GAM run on Pb3SnTe4 [C2/m] finished: V/N = 38 Å³/atom
r2SCAN+rVV10 run on CuPt2Y2 [Immm] finished: V/N = 20 Å³/atom
r²SCAN run on AlInHf2C [P4/mmm] finished: V/N = 17 Å³/atom
r²SCAN run on ordered In0.2Ga0.8Bi [I-4m2] finished: V/N = 33 Å³/atom
PET-MAD-S 1.6 (machine-learned potential) run on ordered K0.5Na0.5ZnP [P4mm] finished: V/N = 21 Å³/atom
HSE12s run on GaMoO4F [P4/nmm], at 8 GPa finished: V/N = 12 Å³/atom
LDA run on InCuMgTe2S [Cm] finished: V/N = 27 Å³/atom
LDA run on Ni2Al3 [Immm] finished: V/N = 12 Å³/atom
MACE-MPA-0 (machine-learned potential) run on PbSr2O4 [I4/mmm] finished: V/N = 17 Å³/atom [measured: PbSr2O4 (Pbam): volume = 15.47 Å³/atom (diffraction)]
r²SCAN run on orthorhombic PbCsBr3 finished: V/N = 38 Å³/atom [measured: volume = 39.83 Å³/atom (diffraction)]
r²SCAN run on rhombohedral BiBaO3 finished: V/N = 17 Å³/atom [measured: volume = 16.52 Å³/atom (diffraction)]
optB88-vdW run on Hf4C2AsTe [P-6m2] finished: V/N = 17 Å³/atom
GGA-PBEsol run on V2IrC [R3m] finished: V/N = 11 Å³/atom
GGA-PBEsol run on GaIr2Zr [P4/mmm] finished: V/N = 16 Å³/atom
GGA-PBEsol run on Ga4In2AuAgLa2 [C2], +1.6% (001) biaxial strain finished: V/N = 22 Å³/atom
r²SCAN run on AlInNb2O8 [Cm] finished: V/N = 13 Å³/atom
GGA-PBEsol run on Ni2Pt7 [P-31m], +0.8% (11-20) biaxial strain finished: V/N = 14 Å³/atom
r2SCAN+SOC run on GaAgPdCa [R3m] finished: V/N = 21 Å³/atom
HISS+SOC run on BaCaIrAgN [Imma], +0.5% biaxial strain in the (001) plane finished: V/N = 23 Å³/atom
r²SCAN run on Nb2PdSi2 [Immm], -1.5% uniaxial strain along [100] finished: V/N = 15 Å³/atom
GGA-PBEsol run on ordered In0.75Ga0.25Se0.25S0.75 [Pm], -2% (001) biaxial strain (remark: doubtful: it relaxed to a cell whose proportions differ from the given one's by over 8%) finished: V/N = 22 Å³/atom
r2SCAN+SOC run on ZrPdGeSi [Pmn21] finished: V/N = 17 Å³/atom
SCAN run on Au3SbSe4 [P-43m] finished: V/N = 23 Å³/atom
r²SCAN run on Ni4RhNb [F-43m] finished: V/N = 12 Å³/atom
HSE06+D3(BJ) run on ZrSn4S9Te [P3m1] finished: V/N = 22 Å³/atom
r²SCAN run on Pb2Zr [Cmcm] finished: V/N = 25 Å³/atom
MS0 run on FeLaSi2 [C2/m] finished: V/N = 18 Å³/atom
N12 run on Al2TiIn3Sb6 [Pmm2] finished: V/N = 32 Å³/atom
HSE run on Ni4Co4RuCu [P2/m] (remark: doubtful: the cell isn't fully relaxed) finished: V/N = 12 Å³/atom
PET-OMat-S (machine-learned potential) run on Cu3Mg2S4Te [R3m] finished: V/N = 21 Å³/atom
GGA-PBEsol run on cubic antiperovskite Sr3NSb, -1% (001) biaxial strain finished: V/N = 27 Å³/atom
optPBE-vdW run on Au2CaSi2 [I4/mmm] finished: V/N = 20 Å³/atom [measured: volume = 18.70 Å³/atom (diffraction)]